At the PET-MAD-S 1.6 (machine-learned potential) level, Nb$_{5}$N$_{6}$ (space group P6$_{3}$/mcm, #193) shows a volume per atom of 11 Å³/atom. In experiments on Nb5N6 (P63/mcm), the volume is 11.02 Å³/atom (diffraction).